Calculated properties

Task: estimate the r2SCAN+rVV10 result for Cu5K2Te5 [Cmcm, No. 63].
Answer: bulk modulus K 31 GPa

Task: estimate the the Boltzmann equation for a metal (r2SCAN, scaled by Ziman's formula, with PBEsol's spin-orbit correction) result for Hf3N [P6322, No. 182].
Answer: r2SCAN Ziman electron-phonon resistivity at 77 K, SOC-corrected where applicable 13.21 uOhm cm

Q: What does r²SCAN give for hafnium indium carbide MAX phase [P63/mmc, No. 194]?
A: The r2SCAN electron-phonon resistivity at 300 K in the lowest-resistivity direction is 9.14 uOhm cm.

Q: What does HSE06+D3 give for chromatite (calcium chromate(VI))?
A: The atomic volume is 13 Å^3/atom.
In experiments on it, the volume is 13.89 Å³/atom (diffraction).

Q: What does r²SCAN give for zinc-blende BeS [F-43m] (temperature: 300, carriers: holes, doping: 19)?
A: The longitudinal elastic modulus (AMSET input) is 189 GPa.

Q: What does r²SCAN give for KZn2(BO3)F2 [R32]?
A: The bulk modulus K is 34 GPa.

Q: What does r²SCAN give for Al3LiY4 [I4/mmm, No. 139]?
A: The hyperbolic window width ΔE is 0.00 eV, the CIELAB chroma is 4, the CIELAB lightness is 80, the CIELAB red–green component is 0.00, the b* component in CIE L*a*b* color space is 4 and the smallest principal plasma frequency ħω_p is 1.82 eV.

Task: estimate the Boltzmann equation in the hybrid HSE06 result for O3ScV [Ibca, No. 73] (temperature: 300, grain: 50).
Answer: mean relative phonon linewidth at 300 K (BTE, HSE06) 1.17 % and off-diagonal share of the lattice thermal conductivity at 300 K in an HSE06 BTE calculation 6.37 %